Q: What does RPA@r2SCAN give for RuSi2 (space group Immm, orthorhombic)?
A: The E_form is -0.28 eV/atom.
When RuSi2 (phase not stated) is measured, the formation enthalpy is -16 kcal/mol (298 K).

Task: estimate the SevenNet-0+D3(BJ) (machine-learned potential) result for Mg2As2O7 (space group P-1, triclinic).
Answer: Debye temperature (elastic) 486.6 K

Task: estimate the r2SCAN-L result for Fe3Mn2Ni (space group C2/m, monoclinic) (under 9 GPa pressure).
Answer: net magnetization 0.07 μB/atom

Task: estimate the HSE06 result for CS2 (space group Cmce).
Answer: computed min. direct gap 3.844 eV

Task: estimate the r2SCAN+rVV10 result for C6HBr2N3O6 (space group C2).
Answer: V/N 13.6 Å³ per atom
As measured, it has a volume of 14.61 Å³/atom (296 K, diffraction).

Task: estimate the PET-OMat-S (machine-learned potential) result for FeRh2Al (space group P4/mmm).
Answer: V/N 13.5 Å³ per atom

Q: What does DD-r2SCANH give for Pb2TiSnO6 (space group P4/mmm, tetragonal)?
A: The computed energy band gap is 3.20 eV.

Task: estimate the HSE12s result for VSiC2 (space group P3m1, trigonal) (ε_[11-20] = -1%, uniaxial).
Answer: average DOS within approximately ±0.4 eV of the Fermi level 0.212 states/eV per atom

Q: What does PBEsol give for MgZn6S7 (space group R3m, rhombohedral)?
A: The V/N is 19.7 Å³ per atom.

Q: What does SevenNet-0 (machine-learned potential) give for Ga3Al2P4Sb (space group R3m)?
A: The E_form is -0.42 eV/atom.

Q: What does HSE06+D3 give for C20Br14N4 (space group P-1) (at 3 GPa) (remark: doubtful)?
A: The hole effective mass mh* harmonically averaged over directions is 1.966 mₑ.

Task: estimate the r2SCAN+D4 result for Al4SbAs3 (space group Amm2).
Answer: hole effective mass mh* harmonically averaged over directions 0.253 mₑ